tungstenite (tungsten disulfide) (P63/mmc), nanosheet, 5 layers by HSE06@PBE -> calculated smallest direct gap 2.344 eV; vs experimental value: bulk WS2 (P63/mmc): smallest direct gap 1.97 eV (spectroscopic ellipsometry)
aluminum nitride, (10-10) face, 10.7 Å film by r2SCAN+D3(BJ) -> calculated smallest direct gap 3.319 eV; vs experimental value: bulk AlN (wurtzite, P63mc): band gap 6.2 eV (298 K)
Ge2Si3 (C2/m), (110) surface, 7.7 Å film, hydrogen-capped by DFT-HSE06 -> calculated smallest direct gap 2.351 eV
chalcopyrite copper gallium diselenide, (110) face, 4.0 Å film by DFT-HSE06 -> calculated smallest direct gap 2.806 eV; vs experimental value: bulk CuGaSe2 (chalcopyrite, I-42d): band gap 1.67 eV (direct)
monoclinic ZrHf3S5Se3 (Pm) by PBE+D3(BJ) -> calculated smallest direct gap 0.704 eV
ZrSn3Se8 (P-3m1), sheet, 2 layers by LAK -> calculated smallest direct gap 0.816 eV
herzenbergite (tin monosulfide) by MS2 -> calculated smallest direct gap 0.915 eV; vs experimental value: smallest direct gap 1.33 eV (orthorhombic layered, single crystal, 300 K, spectroscopic ellipsometry)
Si3H (P-3m1), sheet, 2 layers by HSE06@PBE -> calculated smallest direct gap 2.069 eV
orthorhombic AlGaInAs3 (Imm2), (010) face, 8.2 Å film by PBE+D3 -> calculated smallest direct gap 1.198 eV
trigonal SiH (P-3m1), nanosheet, 5 layers by PBE0@PBE (remark: doubtful: differences from other cells or methods may come from unequal k-meshes, smearings or other settings) -> calculated smallest direct gap 3.566 eV
orthorhombic ordered In0.5Al0.5N (Pna21) by PBE+D3(BJ) -> calculated smallest direct gap 1.526 eV; vs experimental value: In0.5Al0.5N (alloy, wurtzite, P63mc): optical gap 2.56 eV (film, sputtered on sapphire, degenerate n-type 10^20-10^21 cm-3, Burstein-Moss shifted)
B1 zinc oxide by DFT-HSE06 -> calculated smallest direct gap 3.957 eV; vs experimental value: ZnO (P63mc): band gap 3.2 eV (bulk)
HfO2 (Pca21), (100) surface, 7.9 Å film by DFT-PBE -> calculated smallest direct gap 4.111 eV; vs experimental value: bulk HfO2 (monoclinic, P21/c): smallest direct gap 5.61 eV (powder, 300 K, diffuse reflectance)
Sn2SSe (Pmn21), (100) surface, 8.2 Å film by DFT (LDA) -> calculated smallest direct gap 0.963 eV
GaAlN2 (P3m1), (11-20) surface, 4.8 Å film by PBE0@PBE -> calculated smallest direct gap 3.466 eV
indium nitride, (11-20) face, 7.1 Å film by HSEsol -> calculated smallest direct gap 1.341 eV; vs experimental value: bulk InN (P63mc): band gap 0.7 eV (photoluminescence)